PW91 predicts that Sr2ScNbO6 (P4/mmm) (remark: doubtful) has a harmonic average of the effective mass of holes over crystal directions of 1.496 m0.
r²SCAN predicts that MgCd2HgSe4 (Cm) has a mean distance d_avg of the 4 nearest atoms from the Se site of 2.644 Å.
PBE gives LiBr (Fm-3m) (in the LiCl lattice) a mean clamped-ion dielectric constant of 3.803, a static refractive index n(0) averaged over directions of 1.950 and a double refraction (ne − no) of 0.000. In the lab, unstrained LiBr (NaCl type, Fm-3m) shows a refractive index of 1.784 (at 589 nm, 291 K). In the lab, unstrained LiBr (phase not stated) shows an electronic permittivity of 3.17 (4 K).
rev-vdW-DF2 predicts that PtSiCSn (P3m1) has a density of 9.035 g/cm^3, a nearest-neighbor distance averaged over all atoms of 2.139 Å, a lattice constant a of 3.267 Å, a lattice parameter c of 14.08 Å and an average distance from the Pt site to the atoms in its nearest-neighbour shell of 2.430 Å.
CHGNet 0.3.0 (machine-learned potential) gives HfZrSi2 (P21/m) (-0.5% (001) biaxial strain) an energy relative to the unstrained structure of 0.319 meV per atom and a mean in-plane stress σ∥ (positive = tensile) of -0.588 GPa.
PBE0@PBE gives alpha-cristobalite GeO2 (+1% axial strain along [110] at fixed cross-section) a theoretical band-gap energy of 6.07 eV. In experiments on unstrained GeO2 (rutile, P42/mnm), the band gap is 4.68 eV (10 K, optical absorption).
r2SCAN+rVV10 predicts that TiTaRuCo5 (Pmm2) (+2% (100) biaxial strain) has a density of states within about 0.2 eV of the Fermi energy of 0.977 states/eV per atom.
PBE predicts that MgPtAgGa (F-43m) (pressure: 2 GPa) has a theoretical band-gap energy of 0.00 eV.
r²SCAN predicts that rock-salt LiCl (-2% uniaxial deformation along [111]) has an energy relative to the unstrained structure of 1.872 meV per atom and a uniaxial stress σ (positive in tension) of -1.308 GPa.
rev-vdW-DF2 gives Sc2Ge2Te5 (P-3m1) (-1.2% uniaxial deformation along [0001]) a theoretical minimum direct energy gap of 0.726 eV.
GLLB-SC predicts that ZnCdTe2 (P3m1) (-0.75% uniaxial deformation along [11-20]) has a theoretical minimum direct energy gap of 1.202 eV.
PBEsol predicts that PdAuSn6Bi2 (P2) has a lattice constant a of 6.558 Å, a cell length b of 6.558 Å, a lattice parameter c of 6.685 Å, a density of 9.436 g/cm^3, a nearest-neighbor distance averaged over all atoms of 2.825 Å and a lattice parameter β (conventional cell) of 118.7 deg.
PBEsol gives InGaAlAs3 (Imm2) an E_f of -0.30 eV atom⁻¹.
SevenNet-l3i5 (machine-learned potential) predicts that YGaN2 (P3m1) has a frequency of the lowest Γ-point optical mode (negative values denote imaginary frequencies) of 113.1 cm⁻¹.
PBE gives TiSi2O6 (C222) (-0.8% uniaxial strain along [010]) an energy relative to the unstrained structure of 0.297 meV per atom and a uniaxial stress σ (positive in tension) of -0.630 GPa.
PBEsol predicts that γ-TiH (P42/mmc) (-1.2% (001) biaxial strain) has an average Fermi velocity of 2.497 10⁵ m/s, an energy relative to the unstrained structure of 1.863 meV per atom and a mean in-plane stress σ∥ (positive = tensile) of -2.479 GPa.
PBEsol gives Rb2PdI6 (Fm-3m) (-1.5% uniaxial deformation along [111]) a V/N of 37.2 Å^3/atom. Experimentally, unstrained Rb2PdI6 (Fm-3m) has a volume of 38.87 Å³/atom (diffraction).
LDA predicts that IrCu (P-6m2) has a density of states within about 0.2 eV of the Fermi energy of 1.198 states/eV per atom and an average Fermi velocity of 3.014 10⁵ m/s.
LDA (VWN) gives Mn2FeCo (P4/mmm) (+2% axial strain along [001] at fixed cross-section) a DOS at the Fermi level of 1.090 states/eV per atom, an average Fermi velocity of 2.147 10⁵ m/s, a spin polarisation near the Fermi level of 73.58 % and a max. atomic spin moment ms of 2.163 μ_B.
r²SCAN gives CdS (P63mc) (on the lattice of CdSe) (remark: without LO-TO splitting) a highest optical phonon frequency at Γ of 246 cm⁻¹. Measurements on CdS (F-43m) find a highest zone-centre phonon of 246 cm⁻¹ (film, 4.1 nm, 100 K, in situ resonant Raman).
r2SCAN+rVV10 gives 4H-SnS2 a V/N of 23.0 Å^3/atom.
PBE0 predicts that SnSiO4 (Cmmm) has a theoretical minimum direct energy gap of 4.726 eV.
SevenNet-l3i5 (machine-learned potential) gives GaCuInO4 (R3m) (pressure: 7.5 GPa) a V/N of 11.4 Å^3/atom.
GFN1-xTB (tight binding) gives Co2NiSi6 (I4/mmm) (-1% biaxial strain in the (001) plane) an energy relative to the unstrained structure of 1.012 meV per atom and a mean in-plane stress σ∥ (positive = tensile) of -1.176 GPa.
PBE+D3(BJ) gives GaS (R-3m) (-2.4% (0001) biaxial strain) a V/N of 21.0 Å^3/atom. When unstrained GaS (P63/mmc) is measured, the volume is 21.57 Å³/atom (diffraction).
SevenNet-l3i5 (machine-learned potential) predicts that YNbCoAu (Amm2) (remark: without LO-TO splitting) has a highest optical phonon frequency at Γ of 201 cm⁻¹.
HSE06@PBE predicts that K3SbSe4 (R3c) has a theoretical band-gap energy of 2.32 eV.
PBE gives CaWO4 (I41/a) (at 6 GPa) a V/N of 12.6 Å^3/atom. In experiments on CaWO4 (I41/a) at ambient pressure, the volume is 13.03 Å³/atom (diffraction).
PBEsol gives V2STe2 (P-6m2) a V/N of 21.3 Å^3/atom.
PBEsol gives cubic CrN (remark: not the ground state; doubtful: the average over energy may be far from the value at the Fermi level itself, and can even change the other way) a density of states within about 0.2 eV of the Fermi energy of 1.210 states/eV per atom.
MACE-MPA-0 (machine-learned potential) predicts that 6H-SiC has a total energy with respect to the P3m1 structure of 0.20 meV per atom.
SevenNet-0 (machine-learned potential) gives GeSi5 (Pmma) (pressure: 3 GPa) a V/N of 20.2 Å^3/atom.